First-principles data

When ZnSn3O4 [Cm] is calculated with HSE06@PBE, the computed direct gap Eg,dir is 2.385 eV.
We ran LDA on NbTi3Si8 [C222] and found that its formation enthalpy is -0.68 eV per atom.
We ran r2SCAN on cubic BZO [Pm-3m] and found that its V/N is 14.9 A^3/atom. Experimentally, BaZrO3 (Pm-3m) has a volume of 14.73 Å³/atom (diffraction).
When BaGeF6 [R-3m] (+0.8% biaxial strain in the (0001) plane) is calculated with PBE, the strain energy Es is 0.746 meV atom⁻¹ and the average in-plane stress (tensile positive) is 0.739 GPa.
When NbTiGe2Si2 [C2] is calculated with optB88-vdW, the formation enthalpy is -0.28 eV per atom.
When Hg3ZnCdSeTe4 [Cm] is calculated with HSE06, the computed electronic band gap is 0.37 eV.
When CdMn2Te3 [P3m1] is calculated with MACE-MPA-0 (machine-learned potential), the shear modulus (VRH average) is 12.34 GPa, the isotropic Young's modulus in the Voigt–Reuss–Hill (VRH) scheme is 33.67 GPa, the Poisson's ratio (Voigt–Reuss–Hill average) is 0.364, the longitudinal wave speed cL in a polycrystal is 3.001 km s⁻¹, the polycrystalline shear wave velocity is 1.388 km s⁻¹ and the Debye temperature from elastic wave velocities is 156.8 K.
We ran PBE on Mg2Zn2STe3 [Pm] and found that its electron effective mass is 0.15 m₀.
We ran PBEsol on RhRu5 [C2/m] (+1.6% equibiaxial strain in (001)) and found that its average DOS within approximately ±0.2 eV of the Fermi level is 1.073 states/eV per atom, its strain energy Es is 14.62 meV atom⁻¹ and its average in-plane stress (tensile positive) is 11.13 GPa.
When coesite (silicon dioxide) (-4.5% equibiaxial strain in (001)) is calculated with AM05, the computed direct gap Eg,dir is 6.268 eV. As measured, unstrained SiO2 (P42/mnm) has an optical gap of 8.75 eV (single crystal, 290 K, optical absorption threshold).
When MgPbSSe [P3m1] is calculated with PBE+D3(BJ), the electron effective mass is 0.23 m₀.
We ran PBE on Cd2OSe [R-3m] and found that its V/N is 18.3 A^3/atom.
When Mo2NbN3 [P-3m1] is calculated with PET-MAD-S 1.6 (machine-learned potential), the frequency of the lowest Γ-point optical mode (negative values denote imaginary frequencies) is -134.9 1/cm.
When Ag6AsPO8 [P23] (at 8 GPa) is calculated with PBE+D3, the V/N is 13.2 A^3/atom.
We ran PBEsol on Pt2GeSi [Pmn21] (-0.5% biaxial strain in the (010) plane) and found that its average DOS within approximately ±0.2 eV of the Fermi level is 0.235 states/eV per atom, its strain energy Es is 0.595 meV atom⁻¹ and its average in-plane stress (tensile positive) is -1.165 GPa.
When Zr2PtNiSi4 [Pm] is calculated with PBE, the average DOS within approximately ±0.2 eV of the Fermi level is 0.290 states/eV per atom.
We ran PBE on Ag2Mg [Fd-3m] and found that its average DOS within approximately ±0.2 eV of the Fermi level is 0.399 states/eV per atom.
We ran LDA on PbSi3 [R3m] and found that its V/N is 23.3 A^3/atom.
We ran PET-OMat-S (machine-learned potential) on MgCaNH [C2] and found that its formation enthalpy is -0.70 eV per atom.
When TaPO [C2/m] is calculated with PBEsol, the d_avg (P site to first-shell neighbours) is 2.482 Å.
When Ga2Th [I4_1/amd] ((001) biaxial strain, ε∥ = +1.6%, ε⊥ = 0) is calculated with PBEsol, the strain energy Es is 7.847 meV atom⁻¹ and the average in-plane stress (tensile positive) is 3.476 GPa.
When TiZrSi2 [Pmn2_1] (+1.5% [100] uniaxial strain) is calculated with PET-OMat-S (machine-learned potential), the V/N is 16.5 A^3/atom.
When InYN2 [R-3m] (in the unit cell of ScInN2) is calculated with MACE-MPA-0 (machine-learned potential), the frequency of the lowest Γ-point optical mode (negative values denote imaginary frequencies) is 125.7 1/cm.
We ran r2SCAN on TiVCN [P4/mmm] (+3.6% [001]/[110] shear strain) and found that its average DOS within approximately ±0.2 eV of the Fermi level is 0.499 states/eV per atom and its mean Fermi velocity ⟨vF⟩ is 5.152 10⁵ m/s.
We ran PET-MAD-S 1.6 (machine-learned potential) on Y2Sc4InN7 [R3m] (+2% biaxial strain in the (11-20) plane) and found that its strain energy Es is 12.17 meV atom⁻¹ and its average in-plane stress (tensile positive) is 7.558 GPa.
When CoNi3Si8 [C2/m] (-1% biaxial strain in the (100) plane) is calculated with PBEsol, the average DOS within approximately ±0.4 eV of the Fermi level is 0.194 states/eV per atom, the strain energy Es is 2.873 meV atom⁻¹ and the average in-plane stress (tensile positive) is -3.605 GPa.
We ran PBE on Bi2MnY [I4/mmm] and found that its V/N is 26.1 A^3/atom.
When Rh2O3 [R-3c] (+1.5% biaxial strain in the (10-10) plane) is calculated with PBE, the computed electronic band gap is 0.59 eV. In the lab, unstrained Rh2O3 (Rh2O3-I, corundum, R-3c) shows an optical gap of 1.22 eV (indirect, weak transition near 830 nm, reflectance).
When a sheet of In3GaSe3S is calculated with r2SCAN (remark: doubtful), the CBM depth below vacuum is 4.37 eV.
We ran PBEsol on antifluorite lithium telluride (pressure: 1 GPa) and found that its electron effective mass is 0.34 m₀.
We ran PBE on TiZr2VSi4 [Pmm2] and found that its density is 5.122 g/cm3, its average nearest-neighbor distance ⟨dNN⟩ is 2.598 Å, its lattice parameter a is 3.710 Å, its b-axis lattice constant is 7.566 Å, its c-axis length is 4.546 Å and its average distance from the V site to its 12 nearest neighbors is 2.780 Å.
We ran PBE on Cu5W [P6_322] (pressure: 9 GPa) and found that its V/N is 12.2 A^3/atom.